formula; symmetry; system; measured; theory; result
DyTaO4; P2/c; +2% biaxial strain in the (010) plane; DyTaO4 (P2/c): a = 5.129 Å (300 K, synchrotron powder XRD, on the paper's own axes); DFT-PBEsol; "lattice constant a 5.222 Å; lattice constant b 5.333 Å; lattice constant c 5.408 Å; density 9.053 g/cm³; mean distance to the nearest neighbour 1.993 Å; shortest distance from Dy to its first shell of neighbours 2.315 Å"
WAl2B2; Imm2; -; -; DFT-PBEsol; "lattice constant a 3.184 Å; lattice constant b 7.114 Å; lattice constant c 5.482 Å; density 6.940 g/cm³; mean distance to the nearest neighbour 2.032 Å"
Pb5S2Se3; R-3m; -; -; DFT-PBE; "lattice constant a 4.336 Å; lattice constant c 53.12 Å; density 7.700 g/cm³; mean distance to the nearest neighbour 3.058 Å; shortest distance from Pb to its first shell of neighbours 3.020 Å; longest distance from Pb to its first shell of neighbours 3.099 Å"
Pt4Ni4Pd3Si5; Pm; -; -; DFT-PBEsol; "lattice constant a 5.349 Å; lattice constant b 3.562 Å; lattice constant c 11.62 Å; density 11.31 g/cm³; mean distance to the nearest neighbour 2.341 Å; β of the conventional cell 101.9 °"
Ta3Ga2; P4/mbm; (110) plane strained biaxially by +2%; -; DFT-PBE; "lattice constant a 6.924 Å; lattice constant c 3.585 Å; density 13.19 g/cm³; mean distance to the nearest neighbour 2.589 Å; shortest distance from Ta to its first shell of neighbours 2.624 Å; longest distance from Ta to its first shell of neighbours 2.791 Å"
Pb2ScTe3F; I4mm; at 3 GPa; -; DFT-PBE; "lattice constant a 5.466 Å; density 6.685 g/cm³; mean distance to the nearest neighbour 2.537 Å; mean distance from the Pb site to its first shell of neighbours 3.074 Å"
low quartz (SiO2); -; (0001) plane strained biaxially by -3%; "unstrained SiO2 (low quartz (α-quartz), P3121): a = 4.913 Å; unstrained SiO2 (β-quartz (low-temperature, trigonal), P3121): density = 2.65 g/cm³ (298 K)"; DFT-PBE; "lattice constant a 4.878 Å; lattice constant c 5.552 Å; density 2.616 g/cm³; mean distance to the nearest neighbour 1.624 Å; shortest distance from Si to its first shell of neighbours 1.624 Å; longest distance from Si to its first shell of neighbours 1.629 Å"
MoCr2Si6; C222; (001) plane strained biaxially by +0.5%; -; DFT-PBE; "lattice constant a 4.527 Å; lattice constant b 7.794 Å; lattice constant c 6.423 Å; density 5.399 g/cm³; mean distance to the nearest neighbour 2.480 Å; shortest distance from Mo to its first shell of neighbours 2.553 Å"
Ba2CoS2Br2; I4/mmm; spins ferromagnetic; -; DFT-PBE; "lattice constant a 4.648 Å; lattice constant c 18.11 Å; density 4.732 g/cm³; mean distance to the nearest neighbour 2.876 Å"
K2TeBr6; Fm-3m; at 2 GPa; K2TeBr6 (Fm-3m) at ambient pressure: a = 10.746 Å (diffraction); DFT (r2SCAN); "lattice constant a 10.40 Å; density 4.040 g/cm³; mean distance to the nearest neighbour 2.900 Å; mean distance from the Te site to its 6 nearest neighbours 2.678 Å"
CoPd; P3m1; (11-20) plane strained biaxially by -1%; -; DFT-PBE; "lattice constant a 2.665 Å; lattice constant c 17.00 Å; density 10.39 g/cm³; mean distance to the nearest neighbour 2.548 Å; shortest distance from Co to its first shell of neighbours 2.427 Å; longest distance from Co to its first shell of neighbours 2.707 Å"
AuCu2Cl3; P3m1; -; -; DFT-PBEsol; "lattice constant a 3.636 Å; lattice constant c 20.75 Å; density 6.015 g/cm³; mean distance to the nearest neighbour 2.247 Å"
Ba2ZrTe4; I4/mmm; (001) plane strained biaxially by -2.4%; -; DFT-PBEsol; "lattice constant a 5.372 Å; lattice constant c 17.56 Å; density 5.742 g/cm³; mean distance to the nearest neighbour 2.952 Å; shortest distance from Zr to its first shell of neighbours 2.686 Å; longest distance from Zr to its first shell of neighbours 2.937 Å"
ε-FeSi; P213; +1.6% uniaxial strain along [111]; "unstrained FeSi (P213): density = 6.1 g/cm³; unstrained FeSi (cubic, P213): a = 4.489 Å"; DFT-PBEsol; "lattice constant a 4.420 Å; density 6.460 g/cm³; mean distance to the nearest neighbour 2.266 Å; shortest distance from Fe to its first shell of neighbours 2.259 Å; longest distance from Fe to its first shell of neighbours 2.741 Å; mean transverse strain -0.346 %"
Sn5CdO6; Pmm2; (001) plane strained biaxially by +1%; -; PBE+D3(BJ); "lattice constant a 3.894 Å; lattice constant b 11.52 Å; lattice constant c 4.651 Å; density 6.385 g/cm³; mean distance to the nearest neighbour 2.206 Å; shortest distance from Cd to its first shell of neighbours 2.238 Å"
GeSi2N4; Pm; (001) plane strained biaxially by -1.2%; -; DFT-PBEsol; "lattice constant a 7.664 Å; lattice constant b 2.932 Å; lattice constant c 7.802 Å; density 4.016 g/cm³; mean distance to the nearest neighbour 1.748 Å; shortest distance from N to its first shell of neighbours 1.722 Å"
ZnIn2S4; -; 2D slab; -; PBE+D3(BJ); "lattice constant a 3.883 Å; mean distance to the nearest neighbour 2.425 Å; height between the outermost atoms 9.460 Å"
Fe3Mn6GeSi2; P-3m1; (0001) plane strained biaxially by -1.5%; -; DFT-PBEsol; "lattice constant a 3.875 Å; lattice constant c 9.731 Å; density 8.213 g/cm³; mean distance to the nearest neighbour 2.376 Å; shortest distance from Mn to its first shell of neighbours 2.372 Å; longest distance from Mn to its first shell of neighbours 2.814 Å"
Li2MgMn3O8; R-3m; (0001) plane strained biaxially by -2.4%; -; DFT-PBE; "lattice constant a 5.636 Å; lattice constant c 14.85 Å; density 4.035 g/cm³; mean distance to the nearest neighbour 1.908 Å; shortest distance from Mg to its first shell of neighbours 2.057 Å; longest distance from Mg to its first shell of neighbours 2.057 Å"
LiAgIn2Se4; I-4; -; -; DFT-PBEsol; "lattice constant a 6.011 Å; lattice constant c 11.74 Å; density 5.171 g/cm³; mean distance to the nearest neighbour 2.556 Å"
HfGe2SiO8; Cmmm; ε_[010] = +3.6%, uniaxial; -; DFT-PBEsol; "lattice constant a 6.247 Å; lattice constant b 6.624 Å; lattice constant c 5.830 Å; density 6.606 g/cm³; mean distance to the nearest neighbour 1.866 Å; shortest distance from Hf to its first shell of neighbours 2.027 Å"
Ni4MgGe; P-6m2; at p = 5 GPa; -; DFT-PBEsol; "lattice constant a 4.009 Å; lattice constant c 4.915 Å; density 8.049 g/cm³; mean distance to the nearest neighbour 2.353 Å; shortest distance from Mg to its first shell of neighbours 2.315 Å; longest distance from Mg to its first shell of neighbours 2.628 Å"
Pb3Sn2S2Se3; R3m; -; -; DFT-PBEsol; "lattice constant a 4.212 Å; lattice constant c 51.58 Å; density 7.292 g/cm³; mean distance to the nearest neighbour 2.962 Å; shortest distance from S to its first shell of neighbours 2.889 Å; longest distance from S to its first shell of neighbours 2.969 Å"
BaSrTi2O6; P4/mmm; -0.5% biaxial strain in the (110) plane; -; DFT (r2SCAN); "lattice constant a 3.952 Å; lattice constant c 7.870 Å; density 5.629 g/cm³; mean distance to the nearest neighbour 2.123 Å; shortest distance from O to its first shell of neighbours 1.931 Å; longest distance from O to its first shell of neighbours 2.004 Å"